Calculations on Cd3ZnSe2Te2 (P3m1, No. 156) (-4.5% uniaxial strain along [0001]) with GGA-PBE yield a unit-cell edge length a of 4.514 Å, a lattice constant c of 13.98 Å, a mass per unit volume of 5.491 g cm⁻³, an average nearest-neighbour interatomic distance of 2.659 Å, a shortest Zn–neighbor distance in the first coordination shell of 2.449 Å and a longest Zn–X distance (X = first-shell neighbor) of 2.663 Å.
Calculations on PbGeAs2 (R3m, No. 160) with r2SCAN+rVV10 yield a DOS near EF (about ±0.2 eV) of 0.114 states/eV per atom.
With vdW-DF, we obtain for InGaP2 (P3m1, No. 156) a hole effective mass (harmonic mean over directions) of 0.105 m_0.
With r²SCAN, we obtain for Zr5TaC4 (P3m1, No. 156) (at 1.5 GPa) a ΔV/V of -1.030 %.
With WC, we obtain for Zr2Rh4AlSb (R-3m) (+2% biaxial strain in the (0001) plane) a DOS near EF (about ±0.2 eV) of 0.491 states/eV per atom.
With LAK, we obtain for NbWS4 (P-6m2, No. 187) (+1% biaxial strain in the (0001) plane) a DOS near EF (about ±0.2 eV) of 0.434 states/eV per atom.
As measured, InAs (4-coordinated, F-43m) has a bulk modulus of 59.2 GPa. Calculations on wurtzite InAs (P63mc, No. 186) with GFN1-xTB (tight binding) yield a bulk modulus B of 53 GPa.
Calculations on InGaAl2Sb4 (Cm, No. 8) with PBE+D3 yield a calculated direct band gap of 0.471 eV.
With GGA-PBE, we obtain for PdNi3Si4 (Pm, No. 6) (+2% uniaxial strain along [001]) a calculated VBM–CBM gap of 0.00 eV.
With GGA-PBE, we obtain for Ti3NbSi2Ge2 (Pmmm) (at 16 GPa) an atomic volume of 14.3 Å3/atom.
Calculations on Mg2Pt (P6222) (-1% biaxial strain in the (10-10) plane) with PET-OMat-S (machine-learned potential) yield an E_strain of 1.834 meV/atom and an average in-plane normal stress (+ tensile, − compressive) of -1.544 GPa.
With GGA-PBE, we obtain for LiHTe (Pmc21, No. 26) a mass per unit volume of 3.164 g cm⁻³, an average nearest-neighbour interatomic distance of 2.069 Å, a unit-cell edge length a of 6.868 Å, a lattice constant b of 4.551 Å, a lattice constant c of 9.102 Å and a mean radius of the first coordination shell around the tellurium site of 1.680 Å.
With GFN1-xTB (tight binding), we obtain for Pd (-3% biaxial strain in the (001) plane) an E_strain of 0.694 meV/atom and an average in-plane normal stress (+ tensile, − compressive) of -1.565 GPa.
With MACE-MPA-0 (machine-learned potential), we obtain for Ni4GeSi (Pmmn, No. 59) (+1.6% uniaxial strain along [010]) an E_strain of 2.240 meV/atom and a uniaxial stress (+ tensile, − compressive) of 3.836 GPa.
With r2SCAN+rVV10, we obtain for Sn2Ge2SeTe3 (Pm, No. 6) (+0.5% biaxial strain in the (001) plane) a lattice constant b of 4.215 Å, a lattice constant c of 11.84 Å, a mass per unit volume of 5.967 g cm⁻³, an average nearest-neighbour interatomic distance of 2.726 Å, a shortest Se–neighbor distance in the first coordination shell of 2.512 Å and a longest Se–X distance (X = first-shell neighbor) of 2.798 Å.
Calculations on SnSi2O6 (C2, No. 5) (at 4 GPa) with LDA yield an electron band mass of 0.50 m_0.
With PET-OMat-S (machine-learned potential), we obtain for TaAs (P63/mmc, No. 194) an atomic volume of 17.5 Å3/atom.
Calculations on Ga6P5As (C222) with PET-OMat-S (machine-learned potential) yield a lowest ω_opt(Γ) (< 0 if imaginary) of 85.76 cm-1.
With GGA-PBE, we obtain for a 2D sheet of Zr2SnPtSe8 (+0.8% uniaxial strain along a shortest lattice vector) an electron affinity (EA) of 5.04 eV.
In experiments on unstrained FeBr2 (P-3m1), the saturation moment per atom is 1.416 μB (in a saturating field, 4.2 K, magnetization above the metamagnetic transition at 3.15 T). With LDA, we obtain for CdI2-type FeBr2 (P-3m1, No. 164) (on the lattice of CoBr2) a net magnetization of 1.33 μ_B/atom.
Calculations on Nb3Co2NiSi3 (P3m1, No. 156) with PET-OMat-S (machine-learned potential) yield a GH of 60.16 GPa, a VRH-averaged elastic modulus E of 160.8 GPa, a C11 of 256.0 GPa, a C12 of 104.3 GPa, a C13 of 124.7 GPa and a C33 of 259.9 GPa.
Calculations on CrVS4 (P-6m2, No. 187) with LDA (VWN) yield a net magnetization of 0.00 μ_B/atom.
With revTPSS, we obtain for PbSiC2 (Pmm2, No. 25) (at 0.5 GPa) a DOS near EF (about ±0.2 eV) of 0.301 states/eV per atom and an avg. Fermi velocity vF of 8.250 10⁵ m/s.
Calculations on InGaSSe (P-6m2, No. 187) with LDA yield an atomic volume of 24.2 Å3/atom.
With GGA-PBEsol, we obtain for Sc2GaN3 (Immm, No. 71) (+1.2% uniaxial strain along [100]) (remark: without LO-TO splitting) an ω_max(Γ) of 583 cm-1.
In experiments on unstrained SiO2 (P42/mnm), the volume is 7.76 Å³/atom (diffraction). Calculations on stishovite (SiO2) (-2.4% uniaxial strain along [110]) with BKS (force field) yield an atomic volume of 7.5 Å3/atom.
Calculations on LaSc2RuO6 (R3) with GGA-PBE yield a net magnetization of 0.10 μ_B/atom.
With GGA-PBE, we obtain for Mg4ZnO5 (R-3m, No. 166) a hole effective mass (harmonic mean over directions) of 1.257 m_0, a GH of 97.12 GPa, a VRH-averaged elastic modulus E of 240.2 GPa, a C11 of 304.8 GPa and a C12 of 82.87 GPa.
Calculations on RbPbI2Br (Pmmm, No. 47) with SCAN yield a hole effective mass (harmonic mean over directions) of 0.354 m_0.
Calculations on Au3SbS3 (R3c, No. 161) with HSE06@PBE yield a calculated VBM–CBM gap of 1.42 eV.
Calculations on Ag2TaNbO6 (C2/c, No. 15) with MACE-MPA-0 (machine-learned potential) yield an atomic volume of 14.9 Å3/atom.
Calculations on MgHgZn3S5 (R3m) with PET-MAD-S 1.6 (machine-learned potential) (remark: without LO-TO splitting) yield an ω_max(Γ) of 394 cm-1.